Simulation summary

crystal; space group; system; theory; remark; net spin moment [Bohr magnetons per atom]; observed
IrMgSr2O6; Fm-3m; -; r2SCAN; not the ground state; 0.30; -
GdMn2Ge2; I4/mmm; -; r2SCAN; -; 2.78; saturation moment per atom = 0.62 μB (tetragonal ThCr2Si2-type, 5 K, vibrating sample magnetometry)
Cr2SbTe; P-6m2; -; PBEsol; -; 1.48; -
MoV3O8; C2/m; +1.5% biaxial strain in the (001) plane; r2SCAN; -; 0.42; -
CrPI; P-6m2; -; rev-vdW-DF2; -; 0.81; -
NbZr4CrN6; P-3m1; lattice fixed to that of CrTi4NbN6; LDA; -; 0.14; -
Ca3V6Cu2Al; C2/m; -; PBE; -; 0.00; -
ZnMn6GeC2; P4/mmm; -; LDA; -; 0.72; -
VCdO3; P4mm; lattice fixed to that of PbVO3; PBE; -; 0.17; VCdO3 (Pnma): net moment = 0.2 μB/atom (roughly, at 2 K, by SQUID magnetometry, on a polycrystal)
MnMgOSe; Pm; lattice fixed to that of MgMnOS; PBEsol; -; 0.00; -
V3CdN; Pm-3m; -; PBE; doubtful; 0.26; -
BiFeSr2O6; P4/mmm; -; PBEsol; -; 0.36; -
Sn2Mn5ScC2; I4/mmm; (110) biaxial strain, ε = +1.5%; PBE; -; 1.54; -
TiCrCN; Pm; -; r2SCAN; -; 0.00; -
Ni9Pt2Mn; P-3m1; -; LDA; -; 0.69; -
Sm2AuAgSb4; P-4m2; -; vdW-DF-cx+U; not the ground state; 1.38; -